DFT results

1. ordered Sn0.2Ge0.4Si0.4 in Cm, no. 8: WC (remark: doubtful: the gap is so narrow that the bands may be crossed or inverted) theoretical smallest direct gap 0.244 eV
2. magnesium carbonate (MgCO3) in P321, no. 150, under uniaxial strain of -1% in the [0001] direction: B1WC theoretical smallest direct gap 6.883 eV
3. CuCNS in P63mc, -1% biaxial strain in the (10-10) plane: r2SCAN+D3(BJ)-ATM theoretical smallest direct gap 2.613 eV; vs experiment: CuCNS (rhombohedral beta-CuCNS, R3m): smallest direct gap 3.84 eV (film, UV-vis absorption)
4. Al2NP in Pmn21, no. 31, (001) plane strained biaxially by -1%: TASK theoretical smallest direct gap 1.484 eV
5. ordered In0.8Al0.2P0.8As0.2 in Imm2, no. 44, ε_biax = +3% in the (010) plane, all other strains zero: r2SCANh theoretical smallest direct gap 1.290 eV, energy relative to the unstrained cell 22.79 meV/atom, mean in-plane stress, positive in tension 4.577 GPa
6. ordered GaP0.75Sb0.25 in P-43m, no. 215: LDA theoretical smallest direct gap 0.286 eV
7. ordered Sc0.25Ga0.25Al0.5N in Pm, no. 6, (100) plane strained biaxially by -0.5%: DD-RSH-CAM theoretical smallest direct gap 4.933 eV
8. AgBa2NaBr6 in R3, no. 146: HSE06 theoretical smallest direct gap 4.375 eV
9. ordered AlP0.2Sb0.8 in I-4, no. 82, (001) plane strained biaxially by -2.4%: EV93 theoretical smallest direct gap 1.680 eV
10. AlBAs2 in P-4m2, no. 115, (100) plane strained biaxially by -1%: HSE12s theoretical smallest direct gap 1.111 eV
11. In2Bi2S5O in P1, no. 1, (010) plane strained biaxially by -1.5%: DD-PBE0 theoretical smallest direct gap 2.341 eV
12. PdTl2F6 in Fm-3m, -2.25% uniaxial strain along [110], other dimensions held: HLE17 theoretical smallest direct gap 1.310 eV
13. ZnYAsO in P4/nmm, no. 129: GW (G0W0 from HSE06) theoretical smallest direct gap 1.998 eV; vs experiment: band gap 1.9 eV (optical)
14. ZnBeTe2 in P-4m2, no. 115: TASK theoretical smallest direct gap 3.250 eV
15. wurtzite MgSe in P63mc, +2.4% biaxial strain in the (10-10) plane: MS2 theoretical smallest direct gap 3.187 eV; vs experiment: unstrained MgSe (zinc blende, F-43m): band gap 4.05 eV (300 K)
16. LaYO4 in P1, +4.5% biaxial strain in the (010) plane: HSE06 theoretical smallest direct gap 4.669 eV, energy relative to the unstrained cell 28.25 meV/atom, mean in-plane stress, positive in tension 5.646 GPa
17. ordered BeSnP1.5As0.5 in C2, no. 5, (001) plane strained biaxially by +2.4%: HSE06 theoretical smallest direct gap 1.616 eV
18. ramsdellite-type titania: HSE06 theoretical smallest direct gap 4.277 eV; vs experiment: TiO2 (anatase, I41/amd): smallest direct gap 3.5 eV
19. Ag2CdGeS3Se in Cm: optB88-vdW theoretical smallest direct gap 0.282 eV
20. rhombohedral BiBa2SbO6, pressurized to 2 GPa: LDA theoretical smallest direct gap 2.947 eV
21. Sn3Pb3S2Se4 in P-3m1, no. 164, under uniaxial strain of +0.75% in the [1-100] direction: HISS+SOC (remark: doubtful: the gap is so narrow that the bands may be crossed or inverted) theoretical smallest direct gap 0.105 eV
22. Na2Ga2O2SSe in Pm, +2% biaxial strain in the (001) plane, other dimensions held: GW (G0W0 from PBE) theoretical smallest direct gap 3.978 eV
23. vacancy-ordered double perovskite rubidium hexachlorostannate(IV) in Fm-3m, no. 225: HSE06 theoretical smallest direct gap 3.913 eV; vs experiment: optical gap 4.42 eV (powder, diffuse reflectance)
24. Cs2Y2MgZnSe6 in Amm2: HSE06 theoretical smallest direct gap 3.330 eV